| crystal | symmetry | case | method | result | observed |
|---|---|---|---|---|---|
| BaCaSi | P4/nmm | - | r2SCAN+rVV10 | formation energy -0.55 eV per atom | - |
| NbWMn6 | Cmme | - | r2SCAN | density 8.13 g/cm³; energy above competing phases 45 meV/atom; cohesive energy 4.20 eV/atom; states at Fermi level 0.63 per eV per atom | - |
| Ca2MnV3O6 | C2/m | - | HSE06 | calculated band gap 2.60 eV | - |
| Nb3V2Te4 | C2/m | j: 0.48, double counting: fixed, bands: pbesol, kelvin: 600 | PBEsol+DMFT at 600 K with J = 0.48 eV and a fixed double counting, paramagnetic | paramagnet's gap by DMFT 0.0 eV; mass enhancement by DMFT 2.15; electronic heat capacity coefficient γ by DMFT, per formula unit 37.9 mJ/(mol K²); paramagnet's largest lasting local moment along one axis by DMFT 0.88 μB; largest instantaneous local moment along one axis by DMFT 1.96 μB | - |
| Mo4CrFe3Si4 | Pm | - | r2SCAN | formation energy -0.28 eV per atom | - |
| Pd2GaAs | Pmn21 | (100) slab | r2SCAN | work function 4.73 eV | - |
| Mn2Te2Se | P63/mmc | - | HSE06+D3 | volume 22.5 Å³ per atom | - |
| ZrAuTl | F-43m | - | HSE06 | calculated least direct gap 0.92 eV | - |
| Be2SiO4 | Pnnm | - | HSE06 | calculated least direct gap 7.81 eV | Be2SiO4 (R-3): band gap 8.5 eV (single crystal, 300 K, estimate from VUV reflection and luminescence excitation spectra) |
| Ba3Nb3HO8 | C2/m | - | r2SCAN | net magnetic moment 0.00 μB per atom | - |
| Cs6Li4MgAs28 | Fd-3m | - | HSE06 | net magnetic moment 0.00 μB per atom | - |
| CdSnSb2 | Pmma | - | r2SCAN+rVV10 | calculated band gap 0.00 eV | - |